Simulation summary

r²SCAN gives a neutral lead vacancy (V_Pb) in PbSr3Te4 (No. 123) (32-atom cell) an avg. 1NN radial relaxation around the defect (+ outward, − inward) of 0.176 Å and a displacement d_max of the most displaced host atom of 0.267 Å.
WC gives a neutral arsenic interstitial (As_i) in AsFHfO4 (No. 12) (28-atom cell) a net spin magnetisation per cell of 1 μB and a maximum spin magnetic moment on a single atom of 0.325 μB.
optB88-vdW predicts that a neutral Sc-on-Ir antisite in ScIrNiIn (F-43m) (32-atom cell) has a near-Fermi-level density of states (DOS, window half-width ≈ 0.4 eV) of 0.639 states/eV per atom.
LDA gives a neutral As vacancy in AlB3P3As (Pm) (32-atom cell) (remark: doubtful: the moment doesn't fit the electron count, so bands are partly filled on this k-mesh) a net spin magnetisation per cell of 0.848 μB and a maximum spin magnetic moment on a single atom of 0.088 μB.
MS1 predicts that Al4GePt (No. 123) has a near-Fermi-level density of states (DOS, window half-width ≈ 0.2 eV) of 0.226 states/eV per atom.
GGA-PBEsol gives the (100) surface of MnFeAl (I4mm) (9.3 Å film) (remark: doubtful) a near-Fermi-level density of states (DOS, window half-width ≈ 0.2 eV) of 0.976 states/eV per atom, a spin polarization around the Fermi energy of 3.38 % and a maximum spin magnetic moment on a single atom of 3.098 μB.
r²SCAN gives indium replacing aluminum (In_Al) (site 2 of 2) in D022 Al3Nb (No. 139) (2.08% In) a near-Fermi-level density of states (DOS, window half-width ≈ 0.4 eV) of 0.157 states/eV per atom.
r²SCAN predicts that the (001) surface of Hf2VC3 (I4/mmm) (13.3 Å film) has a near-Fermi-level density of states (DOS, window half-width ≈ 0.2 eV) of 0.291 states/eV per atom.
r²SCAN gives Ti substituting for Mo in MoNi5 (F-43m) (1 in 4) an energy of substitution of -1.83 eV.
rev-vdW-DF2 gives a neutral interstitial hydrogen atom (H_i) in C2Ge6Si5Sn3 (No. 1) (32-atom cell, from the pure elements) (remark: doubtful: it includes the strain energy of another functional's geometry) an E_f of -0.80 eV.
When Ga (Cmce) is measured, the band gap is 0 eV (a metal, no gap). WC gives Ga (No. 63) a calculated energy gap of 0.00 eV.
LDA predicts that CoF16Mg4NiZn2 (No. 2) (remark: doubtful: it includes the strain energy of another functional's geometry) has a ΔHf of -2.92 eV per atom.